KSb [P2_1/c]
functional: PBE0
volume: 39 Å³/atom
expt.: volume 37.39 Å³/atom (diffraction)

L12 FeNi3 [Pm-3m]
functional: r2SCAN+rVV10
volume: 11 Å³/atom
expt.: volume 11.14 Å³/atom (diffraction)

millerite (NiS) [R3m]
functional: rVV10
volume: 14 Å³/atom
expt.: volume 14.02 Å³/atom (diffraction)

Fe4O5 [Cmcm]
functional: PBEsol
volume: 9 Å³/atom
expt.: volume 9.94 Å³/atom (diffraction)

AlBr3 (aluminum bromide) [P2_1/c]
functional: r2SCANh
volume: 36 Å³/atom
expt.: volume 33.86 Å³/atom (diffraction)

alpha-beryllium chloride [Ibam]
functional: MS2
volume: 25 Å³/atom
expt.: volume 22.58 Å³/atom (diffraction)

LaPdBi [F-43m]
functional: r2SCAN0
volume: 27 Å³/atom

CeB4 (cerium tetraboride) [P4/mbm]
functional: rVV10
volume: 11 Å³/atom
expt.: volume 10.62 Å³/atom (diffraction)